First-principles data

Sn2LaRbO6 (space group I-42m); GGA-PBE; atomic volume 14.3 A^3/atom
LiScAlNbO6 (space group Pm); GGA-PBEsol; atomic volume 12.2 A^3/atom
hcp Ag (space group P63/mmc), under biaxial strain of -1% in the (0001) plane; GGA-PBE; atomic volume 17.7 A^3/atom [experiment: unstrained Ag (P63/mmc): volume = 17.81 Å³/atom (diffraction)]
GaP; MACE-MPA-0 (machine-learned potential); atomic volume 20.9 A^3/atom [experiment: volume = 20.24 Å³/atom (diffraction)]
BaCdAsF (space group P4/nmm), +2% uniaxial strain along [001]; GGA-PBEsol; atomic volume 22.8 A^3/atom
TaK2SbO6 (space group P4/mmm); LDA; atomic volume 12.3 A^3/atom
Cd4CBr4 (space group I4/mmm); r²SCAN; atomic volume 21.9 A^3/atom
15R-ZnS, -1% uniaxial strain parallel to [1-100]; Stillinger-Weber (force field); atomic volume 19.7 A^3/atom [experiment: unstrained ZnS (15-layer polytype, R3m): volume = 19.85 Å³/atom (diffraction)]